compound, symmetry, method, remark, highest Γ-point phonon frequency [1/cm], measured
ZnCd₅Se₃Te₃, "Pm, #6", SevenNet-0 (machine-learned potential), without LO-TO splitting, 170, -
LuOH, "R3̄m, #166", MACE-MPA-0 (machine-learned potential), without LO-TO splitting, 1192, -
MgMn2Rh3, P4/mmm, PET-OMat-S (machine-learned potential), without LO-TO splitting, 298, -
GaAl₂BSb₄, "Imm2, #44", PET-OMat-S (machine-learned potential), without LO-TO splitting, 592, -
NaBeBi, "P4/nmm, #129", SevenNet-0 (machine-learned potential), without LO-TO splitting, 343, -
TaMoMn, "Imma, #74", SevenNet-l3i5 (machine-learned potential), without LO-TO splitting, 323, -
Cu5Co2Ni5, C2/m, PET-OMat-S (machine-learned potential), without LO-TO splitting, 277, -
Nb₂W₅, "R3̄m, #166", MACE-MPA-0 (machine-learned potential), without LO-TO splitting, 235, -
Zr₂GeSbTe₂, "P4̄m2, #115", rev-vdW-DF2, without LO-TO splitting, 219, -
BaIrCu₂, "R3̄m, #166", PBEsol, without LO-TO splitting, 230, -
B1 indium nitride, -, GFN1-xTB (tight binding), without LO-TO splitting, 257, "InN (F-43m): highest zone-centre phonon = 457 cm⁻¹ (film, Raman scattering)"
Ti₅PbSi₂, "I4/mcm, #140", SevenNet-0 (machine-learned potential), without LO-TO splitting, 433, -